DFT results

When LiNaS2 in P63/mmc is calculated with PBEsol, the volume is 19 Å^3/atom.

When PbZn5S6 in P3m1 (on the lattice of CdZn5S6) is calculated with PBE0, the calculated band gap Eg is 2.5 eV.

When buetschliite (CaK2C2O6) (+3% (0001) biaxial strain) is calculated with LDA, the volume is 13 Å^3/atom. Measurements on unstrained CaK2C2O6 (R-3m) find a volume of 13.76 Å³/atom (diffraction).

When Zr3CN in R3c is calculated with LAK, the volume is 15 Å^3/atom.

When NbVAs2Cl2 in P2/m is calculated with LDA, the magnetization M is 0.0 Bohr magnetons per atom.

We ran r2SCAN on Al3NiSr2O8 in P21 and found that its largest local spin magnetic moment μ_spin is 1.960 μ_B.

We ran GW (G₀W₀@PBE) on cubic perovskite TiBaO3 (-2% (111) biaxial strain) and found that its calculated band gap Eg is 3.0 eV. As measured, unstrained TiBaO3 (Pm-3m) has a band gap of 3.41 eV (thermal gap from high-temperature equilibrium conductivity (above 600 C), conductivity minimum vs PO2).

We ran PBEsol on ZrHf2Sr3O9 in P4/mmm (-3% (001) biaxial strain) and found that its conduction-band effective mass is 0.46 m0.

When YAgSTe in Pmm2 (+1% biaxial strain in the (001) plane) is calculated with LDA, the volume is 24 Å^3/atom.

We ran PET-MAD-S 1.6 (machine-learned potential) on PdTe2 in Pa-3 and found that its heat of formation is -0.3 eV atom⁻¹. In the lab, PdTe2 (P-3m1) shows a formation enthalpy of -75.75 kJ/mol (298.15 K, solution calorimetry).

When L10 NiCu in P4/mmm (-2.4% biaxial strain in the (001) plane, other dimensions held) is calculated with PET-OMat-S (machine-learned potential), the lowest optical phonon frequency at Γ (imaginary shown as negative) is 209.6 cm-1.

We ran PBEsol on NbPtS2Se2 in Imm2 and found that its volume is 20 Å^3/atom.